* AgAl (No. 187): revPBE+D3(BJ) density of states within about 0.2 eV of the Fermi level 0.236 states/eV per atom, mean Fermi velocity 10.08 10⁵ m/s
* SnHfO4 (100) surface (No. 65), d_slab = 6.8 Å: GGA-PBEsol ionization potential 7.73 eV
* CaO, thin film exposing the (001) face, thickness t ≈ 14 Å: HSE calculated band gap 3.97 eV
* Li2ClF (P4/mmm), (110) surface, 7.1 Å film: GGA-PBEsol surface energy -0.05 J/m²
* MgZn2O3 (No. 146), zinc-site indium (In_Zn) (site 2 of 2), substituted fraction x = 1/8: MACE-MPA-0+D3(BJ) (machine-learned potential) substitution energy 0.90 eV
* GeSi4 (100) surface (No. 12), film thickness: 11.3 Å, termination: H: rSCAN (remark: doubtful: it includes the strain energy of another functional's geometry) surface energy relative to the bulk and H2 molecules 0.236 J/m²
* Sc3In2N5 (No. 12): r²SCAN (remark: doubtful: it includes the strain energy of another functional's geometry) formation energy -1.27 eV per atom
* Pb2HfSnO6 (No. 99): GGA-PBEsol lattice constant a 4.105 Å, lattice constant c 8.235 Å, density 9.662 g/cm³, mean distance to the nearest neighbour 2.138 Å, mean distance from Hf to its 6 nearest neighbours 2.065 Å
* TaW3Se8 (No. 25), neutral vacancy on the selenium sublattice (V_Se) (site 3 of 4), 24-atom cell, μi = μi(pure element): SevenNet-0 (machine-learned potential) (remark: doubtful: it includes the strain energy of another functional's geometry) formation energy 2.06 eV
* epsilon-GaSe, two-dimensional structure, N = 3 layers: PBE+D3(BJ) electron affinity 4.04 eV [experiment: GaSe (phase not stated): electron affinity = 3.35 eV]
* Pb2SnSe3 (No. 164), neutral vacancy on the lead sublattice (V_Pb), simulation box of 24 atoms: r²SCAN calculated widest gap near the Fermi level 0.295 eV, calculated gap between filled and empty levels 0.295 eV [experiment: Pb2SnSe3 (alloy, Fm-3m): band gap = 0.1 eV (film, doped, 2 K, infrared Landau-level magneto-spectroscopy)]
* Ga5As3Sb2 (100) surface (No. 5), d_slab = 4.7 Å: GGA-PBE surface energy 0.76 J/m²